## O₂Pr₂Zr (I4/mmm, #139)
PBEsol results
remark: doubtful: the cells may be in different spin or electronic states, so their differences needn't come from the stated change
net spin moment: 1.40 Bohr magnetons per atom

## AgLuS₂ (I4₁md, #109)
BLYP+D3 results
remark: doubtful
average electron effective mass: 0.27 mₑ

## tantalum hemicarbide (Ta₂C) (I4/mcm, #140)
r2SCAN results
mean atomic volume: 12.9 Å³/atom
measured: Ta2C (P-3m1): volume = 13.77 Å³/atom (293 K, diffraction)

## Al₄GeRu₆Si (C2/m, #12)
PBEsol results
calculated band-gap energy: 0.00 eV

## CuLa₃PbSe₇ (P6₃, #173)
r2SCAN results
mean atomic volume: 27.0 Å³/atom

## Co₃CuNi₄ (Cm, #8)
PET-OMat-S (machine-learned potential) results
bulk modulus B0: 189 GPa

## Al₆CuRu₂ (Immm, #71)
PBEsol results
remark: without LO-TO splitting
ω_max(Γ): 336 cm^-1

## Co₂Pd₈Pt (C2/m, #12)
PBEsol results
net spin moment: 0.61 Bohr magnetons per atom